{"compound": "Ta11SrSi24", "space_group": "C2", "method": "DFT-r2SCAN", "shear modulus [GPa]": 130, "Young's modulus [GPa]": 312}
{"compound": "Cu4Zr3Ge2", "space_group": "P-62m", "method": "DFT-r2SCAN", "shear modulus [GPa]": 79, "Young's modulus [GPa]": 201}
{"compound": "Be3Ta2", "space_group": "Cmcm", "method": "DFT-r2SCAN", "shear modulus [GPa]": 135, "Young's modulus [GPa]": 325}
{"compound": "CoV8", "space_group": "C2/m", "method": "DFT-r2SCAN", "shear modulus [GPa]": 43, "Young's modulus [GPa]": 120}
{"compound": "Sc4In3Al", "space_group": "Im-3m", "method": "DFT-r2SCAN", "shear modulus [GPa]": 26, "Young's modulus [GPa]": 70}
{"compound": "SnZn2Hf", "space_group": "P4/mmm", "method": "r²SCAN+rVV10", "shear modulus [GPa]": 64, "Young's modulus [GPa]": 160}
{"compound": "Dy2Tb3Se6", "space_group": "C2/m", "method": "r²SCAN+rVV10", "shear modulus [GPa]": 44, "Young's modulus [GPa]": 109}
{"compound": "ζ-Ta4C3", "space_group": "R-3m", "method": "DFT-r2SCAN", "shear modulus [GPa]": 189, "Young's modulus [GPa]": 469}
{"compound": "alpha-Mg3Bi2", "space_group": "P-3m1", "method": "DFT-r2SCAN", "shear modulus [GPa]": 17, "Young's modulus [GPa]": 45, "measured": "shear modulus = 13.4 GPa (resonant ultrasound spectroscopy), Young's modulus = 36 GPa (by resonant ultrasound spectroscopy)"}
{"compound": "Sr5Ti5O13", "space_group": "P-1", "method": "DFT-r2SCAN", "shear modulus [GPa]": 78, "Young's modulus [GPa]": 198}
{"compound": "HP-Bi2O3", "space_group": "P31c", "method": "r²SCAN+rVV10", "shear modulus [GPa]": 38, "Young's modulus [GPa]": 91, "measured": "Bi2O3 (β (tetragonal)): Young's modulus = 90 GPa (490 nm film on fused quartz, (021) oriented, nanoindentation)"}
{"compound": "BiZnBaAs", "space_group": "I4/mmm", "method": "r²SCAN+rVV10", "shear modulus [GPa]": 29, "Young's modulus [GPa]": 72}